Calculated properties

In3AlP3As (Amm2), +2.4% biaxial strain in the (010) plane, other dimensions held
functional: r2SCAN+D3(BJ)-ATM
remark: without LO-TO splitting
highest-frequency Γ mode without LO–TO splitting: 383 1/cm

tetragonal calcium copper platinum silicide (CaCuPtSi₂) (I4̄m2, No. 119), (001) biaxial strain, ε = -1.2%
functional: PET-OMAD-S (machine-learned potential)
lowest zone-centre optic mode frequency (negative when imaginary): 113.2 1/cm

Ba4Se3Te (I4/mmm)
functional: WC
heat of formation: -1.97 eV atom⁻¹

cubic SiF₄ (I4̄3m, No. 217), under 2 GPa
functional: r2SCAN+D3(BJ)
remark: doubtful
volume: 13.1 A^3/atom
experiment: SiF4 (I-43m) at ambient pressure: volume = 15.83 Å³/atom (diffraction)